At the r²SCAN-L level, the neutral Oᵢ defect in CaMgNiGe₂ in I4̄m2 (25-atom cell, from the pure elements) (remark: doubtful: it includes the strain energy of another functional's geometry) shows a defect formation enthalpy ΔHf of -2.26 eV. At the PET-OMat-S (machine-learned potential) level, the In_{Ga} defect in Mn₂Zn₅Ga in Pbam (1 in 4) shows a ΔE_sub of 0.77 eV. According to r²SCAN+D4, LiCl (100) in P4₂/mnm (13.1 Å film) has an electron affinity (EA) of 1.32 eV. At the DFT (LDA) level, the Bi_{Te} defect (next to 1 Ti and 2 Zr) in ZrTiTe₄ in P2/m (1 in 16) shows a ΔE_sub of 1.31 eV. At the DFT (LDA) level, the (110) surface of MgZn2O3 in C2221 (8.6 Å film) (remark: doubtful: it includes the strain energy of another functional's geometry) shows a surface formation energy of 2.09 J m⁻². According to DFT-PBEsol, the Y_{La} defect in La₂ScIr₄Ga₃ in C222 (1 in 6) has a density of electronic states g(E) within roughly 0.4 eV on either side of the Fermi level of 0.562 states/eV per atom. According to DFT (LDA), the neutral Seᵢ defect in HfZr₄Se₁₀ in C2/m (30-atom cell) has a calculated widest band gap in the vicinity of the Fermi level of 0.437 eV and a calculated HOMO-LUMO energy gap ΔEHL of 0.437 eV. At the HLE17 level, SrAgBiSe₃ (010) in P2₁/m (4.2 Å film) shows a valence band maximum below the vacuum level of 6.30 eV. When undoped CuAlSe2 (I-42d) is measured, the band gap is 2.67 eV (295 K). At the DFT-HSE06 level, the S_{Se} defect in chalcopyrite CuAlSe₂ in I4̄2d (1 in 16) shows a calculated widest band gap in the vicinity of the Fermi level of 2.335 eV and a calculated HOMO-LUMO energy gap ΔEHL of 2.335 eV. At the DFT-HSE06 level, the (101) surface of Ta5Rh4Pd in P4/mmm (8.4 Å film) shows a calculated energy band gap of 0.00 eV. At the DFT (LDA) level, a neutral S vacancy (next to 2 Mo and 1 V) in a sheet of VMoNbS6 (27-atom cell) shows a calculated widest band gap in the vicinity of the Fermi level of 0.263 eV and a calculated HOMO-LUMO energy gap ΔEHL of 0.000 eV. At the DFT-HSE06 level, GdVO₄ (001) in I4₁/a (8.5 Å film) shows a maximum site-projected spin moment of 6.846 μ_B. According to DFT-r2SCAN, Co₃NiSiGe (100) in Pmn2₁ (5.5 Å film) has a magnetization M of 0.83 μB/atom. At the DFT-r2SCAN level, La₂NiCuO₆ (112̄0) in R3̄ (5.4 Å film) shows a magnetization M of 0.12 μB/atom. At the r²SCAN+rVV10 level, the (001) surface of Co2Ni in I41/amd (10.3 Å film) (remark: doubtful) shows a spin polarisation in the vicinity of the Fermi level of -58.17 %. According to DFT-PBEsol, the Cd_{In} defect in LaZn₂In in Pmma (1 in 8) has a density of electronic states g(E) within roughly 0.4 eV on either side of the Fermi level of 0.456 states/eV per atom. According to DFT-PBEsol, Zr₃N₂ (112̄0) in R3m (6.4 Å film) has an E_vac − EF of 3.31 eV. According to DFT-r2SCAN, Fe substituting for Al in HfZrInAl in P4mm (1 in 8) has an a-axis length of 3.052 Å, a unit cell dimension c of 8.641 Å, an average bond length at the dopant site (12 nearest neighbors) of 2.944 Å and a change in average atomic volume of -0.656 %. According to DFT-r2SCAN, Mg substituting for Si in beta-Sr2SiO4 in P21/c (1 in 4) has a ΔE_sub of 7.39 eV. At the DFT-r2SCAN level, BeZnSn₂As₄ (100) in I4̄ (11.4 Å film) shows a calculated energy band gap of 1.07 eV. At the DFT-HSE06 level, Mn₂AlSi (100) in I4/mmm (5.6 Å film) shows a density of electronic states g(E) within roughly 0.2 eV on either side of the Fermi level of 0.210 states/eV per atom, a spin polarisation in the vicinity of the Fermi level of -7.36 % and a maximum site-projected spin moment of 3.942 μ_B. According to DFT-PBEsol, the Ge_{Ga} defect (site 4 of 4) in Ga₂Al₂AsSb₃ in Pm (1 in 8) (remark: doubtful) has a ΔE_sub of 0.87 eV. According to optPBE-vdW, KAuSe (010) in Cmcm (8.1 Å film) has a valence band maximum below the vacuum level of 4.60 eV. According to DFT-PBEsol, Ti substituting for La in Rb2LaBiS4 in P2/m (1 in 4) has a total magnetization of the cell of 1 μ_B and a maximum site-projected spin moment of 0.767 μ_B.